| crystal | symmetry | system | functional | remark | highest zone-center phonon [cm-1] | experiment |
|---|---|---|---|---|---|---|
| ordered Zr0.5Ti0.5Si0.5Ge0.5 | Pmmm, orthorhombic | - | PET-OMAD-S (machine-learned potential) | without LO-TO splitting | 307 | - |
| germanium monoselenide | - | nanosheet, biaxial strain ε∥ = +1% | PBEsol | without LO-TO splitting | 241 | - |
| rock-salt TaC | Fm-3m | - | PBE | without LO-TO splitting | 539 | - |
| Pt2ZnAg | P4/mmm, tetragonal | -3% biaxial strain parallel to (001), zero out-of-plane strain | PBE | without LO-TO splitting | 238 | - |
| MnCoSSe | P-6m2, hexagonal | - | MACE-MPA-0 (machine-learned potential) | without LO-TO splitting | 200 | - |
| InAlO3 | R-3c, rhombohedral | - | PBEsol | without LO-TO splitting | 703 | - |
| ordered Ga0.5Al0.5As0.5Sb0.5 | P3m1, trigonal | biaxially strained by -1% in the (0001) plane | PET-MAD-S 1.6 (machine-learned potential) | without LO-TO splitting | 360 | - |
| sylvanite AuAgTe4 | - | - | PET-OMAD-S+D3(BJ) (machine-learned potential) | doubtful: it relaxed to a cell whose proportions differ from the given one's by over 8%; without LO-TO splitting | 151 | highest zone-centre phonon 158 cm⁻¹ (300 K, polarized Raman) |
| MnNi2 | P-3m1, trigonal | - | PBE | without LO-TO splitting | 280 | - |
| InGaSb2 | P3m1 | - | r2SCAN+rVV10 | without LO-TO splitting | 211 | - |
| aluminum nitride | - | keeping the WN lattice | PBEsol | without LO-TO splitting | 856 | AlN (F-43m): highest zone-centre phonon 646 cm⁻¹ (film, infrared spectroscopic ellipsometry) |
| cesium sodium yttrium chloride | Fm-3m, cubic | - | PBEsol | without LO-TO splitting | 285 | highest zone-centre phonon 285 cm⁻¹ (Raman spectroscopy) |
| HgMnSi | F-43m | - | PBE | not the ground state; without LO-TO splitting | 194 | - |
| KSbP2 | Fd-3m, cubic | - | PBEsol | without LO-TO splitting | 345 | - |
| InAuO | P-42m | - | r2SCAN | without LO-TO splitting | 559 | - |
| BiSc6AlN8 | Pmm2, orthorhombic | - | MACE-MPA-0 (machine-learned potential) | without LO-TO splitting | 628 | - |
| ferroelectric LN | R3c, rhombohedral | uniaxial [11-20] strain of -1% | PET-OMAD-S (machine-learned potential) | without LO-TO splitting | 866 | unstrained LiNbO3 (R-3): highest zone-centre phonon 738 cm⁻¹ (powder, Raman scattering) |
| platinum ditelluride | P-3m1, trigonal | biaxially strained by -1% in the (10-10) plane | PBE | without LO-TO splitting | 165 | - |
| MoW2N3 | I4/mmm, tetragonal | - | MACE-MPA-0 (machine-learned potential) | without LO-TO splitting | 510 | - |
| alpha-lithium nitride | - | biaxially strained by +1% in the (0001) plane | PET-OMAD-S+D3(BJ) (machine-learned potential) | without LO-TO splitting | 765 | - |
| ordered Sn0.5Si0.5O2 | Cmmm, orthorhombic | biaxially strained by -1% in the (001) plane | PET-MAD-S 1.6 (machine-learned potential) | without LO-TO splitting | 873 | - |
| Mg2SiO4 | Fd-3m | +3.6% shear strain between [001] and [110] | PBE | without LO-TO splitting | 796 | unstrained Mg2SiO4 (Fd-3m): highest zone-centre phonon 834 cm⁻¹ (Raman) |
| HfO2 | P42/nmc | - | r2SCAN | without LO-TO splitting | 676 | HfO2 (monoclinic, P21/c): highest zone-centre phonon 774 cm⁻¹ (highest Raman-active mode, Raman spectroscopy) |
| ordered K0.5Na0.5ZnF3 | Fm-3m, cubic | P = 6 GPa | PBE | without LO-TO splitting | 582 | - |
| TaNb2N3 | R32, rhombohedral | -3% biaxial strain parallel to (0001), zero out-of-plane strain | PET-MAD-S 1.6 (machine-learned potential) | without LO-TO splitting | 632 | - |
| NiMo2 | P-3m1, trigonal | - | SevenNet-0 (machine-learned potential) | without LO-TO splitting | 202 | - |
| HfNb3O8 | Immm, orthorhombic | - | MACE-MPA-0 (machine-learned potential) | without LO-TO splitting | 567 | - |
| brucite MgH2O2 | P-3m1 | +6.75% shear strain between [0001] and [1-100] | PBE+D3(BJ) | without LO-TO splitting | 3748 | unstrained MgH2O2 (brucite, P-3m1): highest zone-centre phonon 3698 cm⁻¹ (A2u O-H stretch, IR-active) |
| ordered GaTe0.5Se0.5 | R3m, rhombohedral | - | LDA | without LO-TO splitting | 295 | - |
| gallium(III) phosphide | P63mc, hexagonal | keeping the InP lattice | PBE | without LO-TO splitting | 264 | unstrained GaP (F-43m): highest zone-centre phonon 366 cm⁻¹ (300 K, infrared reflectivity) |
| Ge7C | Amm2, orthorhombic | - | GFN1-xTB (tight binding) | without LO-TO splitting | 379 | - |
| Ba2TiMoO6 | P4/mmm, tetragonal | - | PET-MAD-S 1.6 (machine-learned potential) | without LO-TO splitting | 531 | - |